{"formula": "rhombohedral Pb4CdS3Se2", "sg": "R3m", "xc": "DFT-LDA", "calculated minimum direct energy gap [eV]": 0.374}
{"formula": "tetragonal RbCaCl3 (rubidium calcium trichloride)", "sg": "I4/mcm", "xc": "DFT (PBEsol)", "calculated minimum direct energy gap [eV]": 5.279}
{"formula": "orthorhombic ordered LaP0.8As0.2", "sg": "Immm", "case": "(010) surface plane, 12.0 Å film", "xc": "HISS+SOC", "calculated minimum direct energy gap [eV]": 0.286}
{"formula": "SnZnS2", "sg": "Cm", "case": "sheet, 1 layer", "xc": "GW (G0W0@PBE)", "calculated minimum direct energy gap [eV]": 4.133}
{"formula": "roterbärite (CuPdBiSe3)", "case": "(001) surface plane, 13.3 Å film", "xc": "HSE12", "calculated minimum direct energy gap [eV]": 1.715}
{"formula": "trigonal MgPbSnSe3", "sg": "P3m1", "case": "(11-20) surface plane, 4.1 Å film", "xc": "DFT (PBEsol)", "calculated minimum direct energy gap [eV]": 2.071}
{"formula": "SrZnO2", "sg": "Pnma", "case": "(010) surface, 6.6 Å film", "xc": "HSE12", "calculated minimum direct energy gap [eV]": 3.582, "experiment": "SrZnO2 (Pnma): band gap 3.95 eV (nanostructure, optical absorption edge)"}
{"formula": "orthorhombic InAlS2Se", "sg": "Cmc21", "case": "2D slab, 1 layer", "xc": "HSE06+D3", "calculated minimum direct energy gap [eV]": 3.209}
{"formula": "monoclinic MgBiS2Br", "sg": "C2/m", "case": "(100) surface plane, 12.6 Å film", "xc": "HISS", "calculated minimum direct energy gap [eV]": 2.400}
{"formula": "triclinic AgSeO3", "sg": "P-1", "case": "2D slab, 1 layer", "xc": "HSE12s", "calculated minimum direct energy gap [eV]": 1.402}
{"formula": "orthorhombic ordered Sc0.5In0.5N", "sg": "Pmc21", "case": "(010) surface plane, 6.1 Å film", "xc": "DFT (r2SCAN)", "calculated minimum direct energy gap [eV]": 1.961}
{"formula": "GaO", "sg": "P41212", "xc": "HSEsol", "calculated minimum direct energy gap [eV]": 4.841}
{"formula": "triclinic InSeO3F", "sg": "P-1", "case": "(001) surface plane, 19.6 Å film", "xc": "DFT (PBEsol)", "calculated minimum direct energy gap [eV]": 3.525}
{"formula": "monoclinic Sn3Se3S", "sg": "P21/m", "case": "2D slab, 1 layer", "xc": "r2SCAN+rVV10", "calculated minimum direct energy gap [eV]": 0.859}
{"formula": "monoclinic BaTa2O6 (barium metatantalate)", "sg": "C2/m", "case": "(010) surface plane, 7.8 Å film", "xc": "hybrid DFT (HSE06)", "calculated minimum direct energy gap [eV]": 5.288, "experiment": "bulk BaTa2O6 (tetragonal, P4/mbm): band gap 3.8 eV"}
{"formula": "rhombohedral Cd4HgSTe4", "sg": "R3m", "case": "(11-20) surface plane, 6.8 Å film", "xc": "HISS", "calculated minimum direct energy gap [eV]": 2.322}
{"formula": "monoclinic Bi2AsS2", "sg": "C2/m", "case": "(010) surface plane, 8.1 Å film", "xc": "hybrid DFT (HSE06)", "remark": "doubtful: the gap is so narrow that the bands may be crossed or inverted", "calculated minimum direct energy gap [eV]": 0.170}
{"formula": "orthorhombic CdZn2Te3", "sg": "Cmc21", "case": "(100) surface plane, 6.6 Å film", "xc": "GAM", "calculated minimum direct energy gap [eV]": 2.103}
{"formula": "famatinite-type In0.25Ga0.75N", "xc": "r2SCAN+rVV10", "calculated minimum direct energy gap [eV]": 1.356, "experiment": "In0.25Ga0.75N (alloy, P63mc): band gap 2.55 eV (film, 105 nm, 295 K, optical transmission)"}
{"formula": "monoclinic Zn6S5Te", "sg": "C2", "case": "(100) surface plane, 11.6 Å film", "xc": "vdW-DF3-opt2", "calculated minimum direct energy gap [eV]": 1.714}
{"formula": "Cd2SnSiAs4", "sg": "I-4", "case": "(100) surface, 9.0 Å film", "xc": "hybrid DFT (HSE06)", "calculated minimum direct energy gap [eV]": 1.126}
{"formula": "orthorhombic Pd2Se3", "sg": "Cmcm", "xc": "HSE06+D3", "calculated minimum direct energy gap [eV]": 1.037}
{"formula": "triclinic BaIrO5", "sg": "P-1", "case": "(001) surface plane, 13.2 Å film", "xc": "hybrid DFT (HSE06)", "remark": "doubtful", "calculated minimum direct energy gap [eV]": 0.438}
{"formula": "α-tellurium(IV) oxide", "case": "(100) surface plane, 7.3 Å film", "xc": "DFT (PBEsol)", "calculated minimum direct energy gap [eV]": 3.009, "experiment": "bulk TeO2 (alpha-TeO2 (paratellurite), P41212): smallest direct gap 3.79 eV (powder, diffuse reflectance spectroscopy)"}
{"formula": "orthorhombic LaInPo2", "sg": "Amm2", "case": "(010) surface plane, 8.9 Å film", "xc": "hybrid DFT (HSE06)", "calculated minimum direct energy gap [eV]": 1.184}
{"formula": "orthorhombic AlNbO4 (aluminum orthoniobate)", "sg": "P21212", "case": "(010) surface plane, 4.9 Å film", "xc": "HSEsol", "calculated minimum direct energy gap [eV]": 4.162}
{"formula": "tetragonal BaGeAs2", "sg": "I-42d", "case": "(110) surface plane, 15.8 Å film", "xc": "hybrid DFT (HSE06)", "calculated minimum direct energy gap [eV]": 1.517}
{"formula": "tetragonal NaBeP", "sg": "P4/nmm", "case": "(100) surface plane, 11.2 Å film", "xc": "DFT (PBEsol)", "calculated minimum direct energy gap [eV]": 1.340}
{"formula": "tetragonal In2Ga2BAs5", "sg": "I-4m2", "xc": "r2SCAN+D3(BJ)", "calculated minimum direct energy gap [eV]": 0.233}
{"formula": "GaAlNSb", "sg": "Cc", "xc": "MS1", "calculated minimum direct energy gap [eV]": 0.969}
{"formula": "rhombohedral KAgF6", "sg": "R-3m", "case": "(11-20) surface plane, 3.8 Å film", "xc": "HSEsol", "calculated minimum direct energy gap [eV]": 3.777}
{"formula": "rhombohedral Na2Li2CaBi2", "sg": "R-3m", "case": "(11-20) surface plane, 4.9 Å film", "xc": "hybrid DFT (HSE06)", "calculated minimum direct energy gap [eV]": 0.789}